* bixbyite-type ferric oxide: r²SCAN (remark: doubtful) polycrystalline shear modulus in the Voigt-Reuss-Hill approximation 77.49 GPa, modulus of elasticity (Hill average) 205.7 GPa, c11 302.1 GPa, c12 146.4 GPa, c44 77.25 GPa, VRH Poisson's ratio 0.327 [lab value: Fe2O3 (R-3c): Young's modulus 228 GPa (298 K); Fe2O3 (hematite, R-3c): shear modulus 92.8 GPa (isotropic mean value for mineral), Poisson's ratio 0.27 (approximate)]
* MgCd3ZnS3Se2 in No. 1, P1 ordered phase, 47% dissimilar pairs: SevenNet-0 (machine-learned potential) polycrystalline shear modulus in the Voigt-Reuss-Hill approximation 15.79 GPa, modulus of elasticity (Hill average) 42.89 GPa, max. Γ phonon freq. (computed cell) 312.5 1/cm, total energy with respect to the Cm configuration with 37% unlike-atom pairs -13.71 meV per atom, VRH Poisson's ratio 0.358, longitudinal sound speed in the polycrystalline material 4.024 km s⁻¹
* Cu2InGaO4 in R-3m: r²SCAN polycrystalline shear modulus in the Voigt-Reuss-Hill approximation 46.78 GPa, modulus of elasticity (Hill average) 127.3 GPa, c11 200.3 GPa, c12 92.53 GPa, c13 111.1 GPa
* TaCo3 in No. 194: SevenNet-0 (machine-learned potential) polycrystalline shear modulus in the Voigt-Reuss-Hill approximation 44.79 GPa, modulus of elasticity (Hill average) 125.7 GPa, c11 311.5 GPa, c12 215.7 GPa, c13 163.4 GPa, c33 259.2 GPa
* Ti5Ir3Ga2 in No. 156: PET-OMat-S (machine-learned potential) polycrystalline shear modulus in the Voigt-Reuss-Hill approximation 61.56 GPa, modulus of elasticity (Hill average) 161.6 GPa, c11 211.2 GPa, c12 90.28 GPa, c13 107.1 GPa, c33 278.4 GPa
* CsNa2VO4 in No. 121: GGA-PBEsol polycrystalline shear modulus in the Voigt-Reuss-Hill approximation 20.27 GPa, modulus of elasticity (Hill average) 52.79 GPa, c11 87.35 GPa, c12 33.19 GPa, c13 27.91 GPa
* Co4PdCu in No. 174: EAM (force field) polycrystalline shear modulus in the Voigt-Reuss-Hill approximation 54.16 GPa, modulus of elasticity (Hill average) 146.4 GPa, c11 236.2 GPa, c12 144.4 GPa, c13 109.7 GPa, c33 285.8 GPa
* Ag3NO4 in P-43m: MACE-MPA-0 (machine-learned potential) polycrystalline shear modulus in the Voigt-Reuss-Hill approximation 3.97 GPa, modulus of elasticity (Hill average) 11.68 GPa, c11 76.77 GPa, c12 61.39 GPa, c44 2.46 GPa, VRH Poisson's ratio 0.471
* MgAg2SiSe4 in No. 121: PET-OMat-S (machine-learned potential) polycrystalline shear modulus in the Voigt-Reuss-Hill approximation 14.78 GPa, modulus of elasticity (Hill average) 40.19 GPa, c11 59.91 GPa, c12 42.13 GPa, c13 40.78 GPa, c33 62.46 GPa
* Pb2HfS4 in No. 55: r²SCAN polycrystalline shear modulus in the Voigt-Reuss-Hill approximation 17.91 GPa, modulus of elasticity (Hill average) 44.89 GPa, VRH Poisson's ratio 0.254, longitudinal sound speed in the polycrystalline material 2.826 km s⁻¹, polycrystalline transverse sound velocity 1.624 km s⁻¹
* Y3Ni4As4 in No. 71: PET-OMat-S (machine-learned potential) polycrystalline shear modulus in the Voigt-Reuss-Hill approximation 53.25 GPa, modulus of elasticity (Hill average) 137.3 GPa, VRH Poisson's ratio 0.289, longitudinal sound speed in the polycrystalline material 5.067 km s⁻¹, polycrystalline transverse sound velocity 2.761 km s⁻¹, Debye temperature (elastic) 354.4 K
* MgSc2HfO6 in R3: GGA-PBEsol polycrystalline shear modulus in the Voigt-Reuss-Hill approximation 80.93 GPa, modulus of elasticity (Hill average) 210.0 GPa, c11 307.6 GPa, c12 147.7 GPa, c13 104.3 GPa
* RbAgSiF6 in No. 149: GGA-PBEsol polycrystalline shear modulus in the Voigt-Reuss-Hill approximation 8.36 GPa, modulus of elasticity (Hill average) 22.72 GPa, c11 55.68 GPa, c12 43.76 GPa, c13 14.98 GPa
* ScMn2Ga4 in No. 139: MACE-MPA-0 (machine-learned potential) polycrystalline shear modulus in the Voigt-Reuss-Hill approximation 56.23 GPa, modulus of elasticity (Hill average) 136.6 GPa, c11 162.9 GPa, c12 77.19 GPa, c13 22.97 GPa, c33 155.1 GPa
* Hf3V in No. 63: PET-OMat-S (machine-learned potential) polycrystalline shear modulus in the Voigt-Reuss-Hill approximation 21.11 GPa, modulus of elasticity (Hill average) 59.35 GPa, VRH Poisson's ratio 0.406, longitudinal sound speed in the polycrystalline material 3.332 km s⁻¹, polycrystalline transverse sound velocity 1.328 km s⁻¹, Debye temperature (elastic) 164.1 K
* K2LaRuO6 in No. 225: MACE-MPA-0 (machine-learned potential) polycrystalline shear modulus in the Voigt-Reuss-Hill approximation 32.71 GPa, modulus of elasticity (Hill average) 88.33 GPa, c11 190.5 GPa, c12 52.31 GPa, c44 18.78 GPa, VRH Poisson's ratio 0.350
* Co2NiSi2 in No. 160: PET-OMat-S (machine-learned potential) polycrystalline shear modulus in the Voigt-Reuss-Hill approximation 69.51 GPa, modulus of elasticity (Hill average) 186.4 GPa, c11 382.0 GPa, c12 172.1 GPa, c13 108.2 GPa, c33 266.1 GPa
* Nb2Zr2CN3 in R-3m: PET-MAD-S 1.6 (machine-learned potential) polycrystalline shear modulus in the Voigt-Reuss-Hill approximation 133.2 GPa, modulus of elasticity (Hill average) 338.6 GPa, c11 412.9 GPa, c12 152.9 GPa, c13 170.1 GPa, c33 401.8 GPa
* BaSr2S3 in No. 15: MACE-MPA-0 (machine-learned potential) polycrystalline shear modulus in the Voigt-Reuss-Hill approximation 29.30 GPa, modulus of elasticity (Hill average) 72.17 GPa, max. Γ phonon freq. (computed cell) 229.8 1/cm, ΔE vs. Immm order -0.644 meV per atom, VRH Poisson's ratio 0.232, longitudinal sound speed in the polycrystalline material 4.711 km s⁻¹
* Sc4Ru3Pd in No. 139: PET-MAD-S 1.6 (machine-learned potential) polycrystalline shear modulus in the Voigt-Reuss-Hill approximation 60.60 GPa, modulus of elasticity (Hill average) 156.2 GPa, max. Γ phonon freq. (computed cell) 308.8 1/cm, ΔE vs. P4/mmm order -1.976 meV per atom, VRH Poisson's ratio 0.289, longitudinal sound speed in the polycrystalline material 5.260 km s⁻¹
* Co3Ni5 in Pmm2: EAM (force field) polycrystalline shear modulus in the Voigt-Reuss-Hill approximation 71.40 GPa, modulus of elasticity (Hill average) 187.9 GPa, VRH Poisson's ratio 0.316, longitudinal sound speed in the polycrystalline material 5.476 km s⁻¹, polycrystalline transverse sound velocity 2.840 km s⁻¹, Debye temperature (elastic) 425.2 K
* Co3Fe in P63/mmc: PET-OMat-S (machine-learned potential) polycrystalline shear modulus in the Voigt-Reuss-Hill approximation 71.81 GPa, modulus of elasticity (Hill average) 184.2 GPa, c11 268.0 GPa, c12 129.4 GPa, c13 58.74 GPa, c33 254.1 GPa
* Hg7S5SeTe in No. 160: PET-OMat-S (machine-learned potential) polycrystalline shear modulus in the Voigt-Reuss-Hill approximation 14.50 GPa, modulus of elasticity (Hill average) 39.18 GPa, c11 62.55 GPa, c12 35.67 GPa, c13 30.55 GPa, c33 77.47 GPa
* Rh8AgAu in No. 10: PET-OMat-S (machine-learned potential) polycrystalline shear modulus in the Voigt-Reuss-Hill approximation 92.94 GPa, modulus of elasticity (Hill average) 242.2 GPa, VRH Poisson's ratio 0.303, longitudinal sound speed in the polycrystalline material 5.090 km s⁻¹, polycrystalline transverse sound velocity 2.706 km s⁻¹, Debye temperature (elastic) 367.0 K